Simulation summary

When EuF2 (space group P63/mmc) is calculated with r²SCAN, the mean atomic volume is 13.9 Å3/atom. Experiment gives EuF2 (Fm-3m) a volume of 16.23 Å³/atom (diffraction).

We ran r²SCAN on NiCoV (space group Imm2, No. 44) (no spin) and found that its mean atomic volume is 11.1 Å3/atom.

When YSb<sub>3</sub>F<sub>12</sub> (space group Cm, No. 8) is calculated with r2SCAN+D3, the ρ is 4.66 g/cm³ and the energy above the convex hull of competing phases is 50 meV atom⁻¹.

We ran r2SCAN+rVV10 on FeYN<sub>2</sub> (space group I-42d, No. 122) and found that its magnetization M is 0.00 μ_B/atom.

We ran diffusion Monte Carlo on cohesion (with LDA's fixed nodes, against r2SCAN+rVV10) on ScHSe (space group P-6m2, No. 187) and found that its diffusion Monte Carlo correction to the cohesive energy is -0.21 eV atom⁻¹.

We ran PBE+U on MnNaAsPO<sub>7</sub> (space group P1, No. 1) and found that its ρ is 3.67 g/cm³.

We ran G0W0 from r2SCAN on LuHfTaO6 (space group Pna21) and found that its min. E<sub>g</sub>^dir (G0W0, r2SCAN start) is 6.44 eV and its smallest vertical gap minus band gap by single-shot GW on r2SCAN orbitals is 0.01 eV.

When SnCdSeBr<sub>2</sub> (space group Pnma, No. 62) is calculated with HSE06, the computed E<sub>g</sub>^dir is 2.14 eV.

When Ge<sub>2</sub>W<sub>5</sub>As<sub>2</sub>Te<sub>10</sub> (space group P3m1, No. 156) is calculated with r2SCAN+rVV10, the mean atomic volume is 25.6 Å3/atom.

When HfAs<sub>2</sub> (space group Pnma, No. 62) is calculated with r²SCAN, the ρ is 9.67 g/cm³, the energy above the convex hull of competing phases is -29 meV atom⁻¹, the atomisation energy per atom is 4.88 eV atom⁻¹ and the density of states at the Fermi energy is 0.09 per eV per atom.

We ran r2SCAN+U on CoNaRbO<sub>3</sub> (space group P2<sub>1</sub>/m, No. 11) and found that its maximum local magnetic moment is 2.84 Bohr magnetons, its magnetic polarization J is 0.00 T and its E(lowest non-FM order) − E(FM) is -317 meV per magnetic atom.

We ran r²SCAN on BePt<sub>2</sub>PdCa<sub>2</sub> (space group P4<sub>3</sub>2<sub>1</sub>2, No. 96) and found that its ρ is 9.35 g/cm³, its energy above the convex hull of competing phases is 41 meV atom⁻¹, its atomisation energy per atom is 4.73 eV atom⁻¹ and its density of states at the Fermi energy is 0.32 per eV per atom.

When Ti<sub>3</sub>Sr<sub>2</sub>O<sub>8</sub> (space group C2/m, No. 12) is calculated with an optimally tuned hybrid (PBE-based, with a spin-orbit correction), the computed E<sub>g</sub>^dir − E<sub>g</sub> (optimally tuned hybrid) is 0.16 eV.

When BaSi3P4Se (space group I212121) is calculated with r2SCAN+rVV10, the ρ is 3.59 g/cm³, the energy above the convex hull of competing phases is 164 meV atom⁻¹ and the atomisation energy per atom is 4.24 eV atom⁻¹.

We ran r²SCAN on α-BaTiP<sub>2</sub>O<sub>8</sub> and found that its formation enthalpy is -2.97 eV atom⁻¹.

We ran r²SCAN on Ca2LaF7 (space group I4/mmm) and found that its magnetization M is 0.00 μ_B/atom.

We ran r2SCAN+rVV10 on BaSrS4 (space group P4/nbm) and found that its formation enthalpy is -1.66 eV atom⁻¹.

We ran r²SCAN on L10 NiFe (space group P4/mmm, No. 123) and found that its shear modulus G is 83 GPa and its elastic modulus (E) is 219 GPa.

We ran r2SCAN+rVV10 on Gd2RuC2Br (space group Amm2) and found that its mean atomic volume is 19.1 Å3/atom.

When ordered MnTe<sub>0.75</sub>S<sub>0.25</sub> (space group Cmcm, No. 63) is calculated with r2SCAN+rVV10, the largest altermagnetic band splitting is 0.33 eV, the average altermagnetic (AM) splitting of opposite-spin bands is 0.071 eV and the stabilization energy of the best altermagnetic state over the best non-altermagnetic state is 18.2 meV per magnetic atom.

When CsTlF4 (space group P21/c) is calculated with r2SCAN+rVV10, the formation enthalpy is -2.44 eV atom⁻¹.

When Rb2ZrO3 (space group Cmc21) (gap: G0W0, wavelength: 589, thickness: 500) is calculated with an independent-particle absorption spectrum (r2SCAN, shifted to G0W0's gap), the refractive index at 589 nm is 1.74 and the birefringence at 589 nm is 0.055.

We ran r²SCAN on La2Os2Rh3B4 (space group Fmmm) and found that its mean atomic volume is 14.4 Å3/atom.

We ran r²SCAN on Cs<sub>8</sub>Te<sub>3</sub> (space group Pm-3m, No. 221) and found that its mean atomic volume is 67.8 Å3/atom.